{"formula": "Zr5Sn3", "sg": "P6_3/mcm", "xc": "HSEsol", "length of lattice vector a [Å]": 8.426, "cell parameter along the c axis [Å]": 5.721, "measured": "a = 8.46, c = 5.78 Å (D8_8 type, single crystal, X-ray diffraction)"}
{"formula": "SrB6", "sg": "Pm-3m", "xc": "r²SCAN", "cohesive energy E_coh [eV per atom]": 6.07}
{"formula": "cubic Laves phase ZrCo2", "xc": "HSEsol", "average volume per atom [Å³ per atom]": 15, "measured": "volume = 13.89 Å³/atom (diffraction)"}
{"formula": "O'3-NaNiO2", "sg": "C2/m", "xc": "PBE0", "remark": "in its own antiferromagnetic order", "magnetization M [μ_B/atom]": 0.0}
{"formula": "Na2CdGe2S6", "sg": "Cc", "xc": "HSE06+D3", "average volume per atom [Å³ per atom]": 23, "measured": "volume = 23.99 Å³/atom (296 K, diffraction)"}
{"formula": "KSi2P3", "sg": "C2/c", "case": "on the r2SCAN structure", "xc": "PBEsol-1/2", "calculated Eg [eV]": 1.6}
{"formula": "Ni2TiIn", "sg": "Fm-3m", "xc": "r2SCAN+rVV10", "ΔHf [eV per atom]": -0.4, "measured": "formation enthalpy = -114 kJ/mol (by high-temperature direct reaction calorimetry)"}
{"formula": "inyoite (CaB3O3(OH)5·4H2O)", "xc": "rev-vdW-DF2", "remark": "it relaxed far from the starting structure", "elastic stiffness c33 [GPa]": 52.5, "elastic stiffness c44 [GPa]": 26.1, "elastic stiffness c66 [GPa]": 15.9}
{"formula": "MnAl2O4 spinel", "sg": "Fd-3m", "xc": "r2SCAN+rVV10", "spin magnetic moment of Mn [Bohr magnetons]": 3.94, "measured": "ordered moment = 3.58 μB (spinel, for Mn, 4.2 K, tetrahedral site, inversion 0.042, not corrected for inversion, neutron diffraction)"}
{"formula": "CsB3O5", "sg": "P212121", "xc": "BEEF-vdW", "average volume per atom [Å³ per atom]": 15, "measured": "volume = 13.49 Å³/atom (diffraction)"}
{"formula": "rhombohedral BiI3", "xc": "OFR2", "average volume per atom [Å³ per atom]": 43, "measured": "volume = 42.23 Å³/atom (diffraction)"}
{"formula": "antiferroelectric KCN", "xc": "GGA-PBEsol", "ΔHf [eV per atom]": -0.2, "measured": "KCN (Fm-3m): formation enthalpy = -113.1 kJ/mol, or -0.3907 eV/atom"}